[DFT (PBEsol)] monoclinic Ge2Si2TiZr (C2), +3% biaxial strain in (001), no Poisson relaxation: density of states within about 0.2 eV of the Fermi level = 0.358 states/eV per atom, energy relative to the unstrained cell = 24.40 meV/atom, mean in-plane stress, positive in tension = 7.721 GPa
[DFT (PBEsol)] karrooite (MgTi2O5) (Cmcm): density = 3.671 g/cm³, mean distance to the nearest neighbour = 1.887 Å, lattice constant a = 3.728 Å, lattice constant b = 9.715 Å, lattice constant c = 9.992 Å, mean distance from the Ti site to its 6 nearest neighbours = 1.973 Å [measured: density 3.66 g/cm³ (theoretical full density), a = 3.739, b = 9.719, c = 10.016 Å (powder XRD, on the paper's own axes)]
[PW91] PtS2Se2V, two-dimensional crystal, with the lattice vectors of VSnS2Se2: work function = 5.69 eV
[vdW-DF-C09] FeNi5 (P-3m1), +2.4% uniaxial strain along [0001]: net moment = 0.95 μB per atom
[DFT (PBE)] BaSrIrO4 (I4mm), +4.5% shear strain between [100] and [001]: density of states within about 0.2 eV of the Fermi level = 0.533 states/eV per atom
[r2SCAN meta-GGA] tetragonal CsF7K2Mn (P4/mbm): net moment = 0.27 μB per atom
[r²SCAN+rVV10] hexagonal GaS2Tl (P-6m2): hole mass (harmonic mean over directions) = 0.344 m_e
[revPBE] tetragonal BaFe2HfO6 (P4/mmm) (remark: doubtful): largest spin moment on one atom = 2.484 μB
[DFT (PBEsol)] orthorhombic IrO8RuW2 (Cmm2) (remark: doubtful): density of states within about 0.4 eV of the Fermi level = 0.361 states/eV per atom
[DFT (PBEsol)] orthorhombic O4TiW (Pmn2_1): volume = 10.8 Å³ per atom
[DFT (PBEsol)] S2W, two-dimensional crystal, biaxially strained in plane by -1%: lowest optical phonon at the zone centre (negative if imaginary) = 299.2 cm⁻¹
[r²SCAN+rVV10] GaVC2 (R3m): calculated smallest direct gap = 1.625 eV
[DFT (PBEsol)] tetragonal CdO2Sn (P4mm), with the lattice vectors of SnMgO2 (remark: doubtful): hole mass (harmonic mean over directions) = 1.027 m_e
[MACE-MPA-0 (machine-learned potential)] orthorhombic BCo2Mn (Pnma): energy of formation = -0.24 eV per atom
[DFT (PBEsol)] wurtzite AlN (P6_3mc), +3% [11-20] uniaxial strain: hole mass (harmonic mean over directions) = 0.647 m_e, energy relative to the unstrained cell = 8.680 meV/atom, uniaxial stress, positive in tension = 8.811 GPa
[DFT (PBEsol)] tetragonal HfNbO6Pb2 (P4/mmm): density = 9.599 g/cm³, mean distance to the nearest neighbour = 2.193 Å, lattice constant a = 4.075 Å, lattice constant c = 8.146 Å, mean distance from the Nb site to its 6 nearest neighbours = 2.025 Å
[DFT (PBEsol)] orthorhombic B3In5N8 (Cmm2): hole mass (harmonic mean over directions) = 0.190 m_e
[vdW-DF-cx] tetragonal O6Pb2TaTi (P4/mmm): volume = 12.8 Å³ per atom
[SevenNet-0 (machine-learned potential)] tetragonal Cs2F6PbSn (P4/mmm): bulk modulus = 41 GPa
[vdW-DF-cx] orthorhombic FeMnNi (Imm2), (001) biaxial strain, ε = +1.2% (remark: doubtful): calculated band gap = 0.00 eV
[WC] tetragonal BaMnSb2 (I4/mmm): largest spin moment on one atom = 3.884 μB [measured: ordered moment 3.95 μB (for Mn, at 4 K, by neutron diffraction, on a single crystal)]
[DFT-LDA] orthorhombic tridymite (SiO2) (C2221), +2% uniaxial strain along [010], other dimensions held: mean electron mass = 0.72 electron masses [measured: SiO2 (amorphous): electron mass 0.5 m_e (film, tunnelling effective mass, thermally grown thin oxide, Fowler-Nordheim tunnelling)]
[HSE06 hybrid DFT] ClInO, two-dimensional crystal: calculated smallest direct gap = 4.519 eV
[DFT (PBE)] Sn2CSi (R3m), -1% biaxial strain in the (0001) plane: density of states within about 0.2 eV of the Fermi level = 0.224 states/eV per atom, mean Fermi velocity = 3.820 10⁵ m/s, energy relative to the unstrained cell = 2.292 meV/atom, mean in-plane stress, positive in tension = -1.474 GPa
[HSE06@PBE] tetragonal BaO6SnZr2 (P4/mmm): calculated band gap = 4.25 eV
[DFT (PBEsol)] trigonal Mg2O3Zn (P-3m1): lowest optical phonon at the zone centre (negative if imaginary) = 142.7 cm⁻¹
[SevenNet-l3i5 (machine-learned potential)] Zn7S2Se5 (R3m), +0.75% uniaxial strain along [0001]: energy relative to the unstrained cell = 0.342 meV/atom, uniaxial stress, positive in tension = 0.649 GPa
[DFT (PBEsol)] hexagonal close-packed Pt: density of states within about 0.2 eV of the Fermi level = 1.842 states/eV per atom, mean Fermi velocity = 3.840 10⁵ m/s
[r²SCAN+rVV10] tetragonal Mn4SeTe3 (P4mm), (001) biaxial strain, ε = -1%: net moment = 0.00 μB per atom
[MACE-MPA-0 (machine-learned potential)] monoclinic MoNb2O8V (Pm), +2% [100] uniaxial strain (remark: doubtful: it relaxed to a cell whose proportions differ from the given one's by over 8%): volume = 12.3 Å³ per atom
[PET-OMat-S (machine-learned potential)] cubic IrSi (F-43m), pressure: 12 GPa (remark: without LO-TO splitting): top optical phonon = 455 cm⁻¹
[DFT (PBE)] hexagonal NiRu3 (P-6m2), (0001) biaxial strain, ε = +2%: lattice constant a = 2.751 Å, lattice constant c = 8.282 Å, density = 11.07 g/cm³, mean distance to the nearest neighbour = 2.601 Å, shortest distance from Ni to its first shell of neighbours = 2.593 Å, longest distance from Ni to its first shell of neighbours = 2.751 Å